First-principles data

When Zn2CdF6 [P4_2/mnm] is calculated with r2SCAN, the density is 5.19 g/cm³, the energy above competing phases is 25 meV/atom and the cohesive energy is 3.57 eV/atom. We ran the study of adsorption in HSE06 (starting from r²SCAN's structures) on the (001) surface of AgCu2TaSe4 [P-42m] (slab: large) and found that its adsorption energy of CO by HSE06 is -0.83 eV. When Zr7Hf2Mg3Li12N18 [C2/m] is calculated with r2SCAN, the net magnetic moment is 0.00 μB per atom. We ran r2SCAN on FeNi2 [I4/mmm] and found that its net magnetic moment is 1.41 μB per atom. When FeNi2 (alloy, Fm-3m) is measured, the saturation moment per atom is 1.444 μB (2 K, SQUID). We ran r2SCAN on OsCuO4 [Cmmm] and found that its largest atomic moment is 0.58 μB, its magnetisation is 0.00 T and its lead of parallel spins over the best other order is -25 meV per magnetic atom. When W4V8Hf7PtO48 [P1] is calculated with r2SCAN, the density is 4.81 g/cm³ and the energy above competing phases is 23 meV/atom. We ran r2SCAN on CuPt2Te2 [R-3m] and found that its bulk modulus is 117 GPa. We ran r2SCAN on Zr4N5H(001) [I4] and found that its surface energy is 1.45 J/m². We ran r2SCAN on Nb2La2O7Br2 [P4_2/m] and found that its volume is 16.7 Å³ per atom. When ReScN3 [Cmcm] is calculated with r2SCAN, the bulk modulus is 272 GPa. We ran r²SCAN+U on V6CoBa7O21Cl4 [Cmcm] and found that its volume is 16.9 Å³ per atom. We ran r2SCAN on Cr2Si9C9P4 [R3m] and found that its volume is 11.3 Å³ per atom. We ran r2SCAN on GaZr2Si3(102) [Amm2] and found that its surface energy is 1.59 J/m². We ran r2SCAN on Sc6AsS3 [P2_1/m] and found that its formation energy is -1.57 eV per atom. We ran r²SCAN+U on Al4MnY3O12 [Ibca] and found that its formation energy is -3.47 eV per atom. We ran r2SCAN on AlCo2B2 [I4_1/amd] and found that its volume is 8.9 Å³ per atom. We ran r2SCAN on Er2O2CN2 [P-3m1] and found that its electronic permittivity by r2SCAN is 3.80. When NdZnSbO [P4/nmm] is calculated with HSE06, the formation energy is -1.78 eV per atom. We ran r2SCAN on Ba2Ca3Si2N6 [C2/m] and found that its density is 4.19 g/cm³, its energy above competing phases is 46 meV/atom and its cohesive energy is 4.94 eV/atom. When Ru4Sr3O16 [P-4] is calculated with r2SCAN, the volume is 15.4 Å³ per atom. When TiGe2O6 [P4_2/mnm] is calculated with HSE06, the calculated band gap is 3.27 eV. We ran r²SCAN+rVV10 on SbAsI6 [R3] and found that its formation energy is -0.28 eV per atom. When Ga15Ir16Os16Ti16Ge [I-42m] is calculated with r2SCAN, the volume is 14.2 Å³ per atom. We ran PBEsol on silicon disulfide(001) [P4_2/nmc] and found that its surface energy is 0.02 J/m².